With r2SCAN, we obtain for AgGe$_3$Te$_4$ (space group Pm, no. 6) a volume per atom of 26.5 A^3/atom. Calculations on Ti$_6$InBi (space group Pm$\bar{3}$, no. 200) with r2SCAN yield a volume per atom of 18.7 A^3/atom. With r2SCAN, we obtain for ZrNb$_2$Fe$_9$ (space group P3m1, no. 156) a volume per atom of 13.7 A^3/atom. With r2SCAN, we obtain for Dy3TaO7 (space group C2221) a volume per atom of 13.3 A^3/atom. Calculations on Pd8Pt7WF48 (space group R-3) with r²SCAN0 yield a volume per atom of 13.2 A^3/atom. With r2SCAN, we obtain for NdIrSi$_3$ (space group I4mm, no. 107) a volume per atom of 17.7 A^3/atom. Calculations on KWSbO$_6$ (space group Ima2, no. 46) with r2SCAN yield a volume per atom of 15.2 A^3/atom. With r2SCAN, we obtain for Zr$_3$Zn$_3$N (space group Fd$\bar{3}$m, no. 227) a volume per atom of 15.7 A^3/atom. With r2SCAN, we obtain for Sc$_5$Co$_2$In$_4$ (space group Pbam, no. 55) a volume per atom of 19.7 A^3/atom. As measured, BaW2TeO9 (P21) has a volume of 13.97 Å³/atom (293 K, diffraction). With r2SCAN, we obtain for BaW$_2$TeO$_9$ (space group P2$_1$, no. 4) a volume per atom of 14.1 A^3/atom. Experimentally, MgTe (P63mc) has a volume of 32.42 Å³/atom (diffraction). Calculations on B8 MgTe with r²SCAN+rVV10 yield a volume per atom of 26.0 A^3/atom. Calculations on Co4Ga3Ge (space group Im-3m) (no spin) with r2SCAN yield a volume per atom of 11.5 A^3/atom.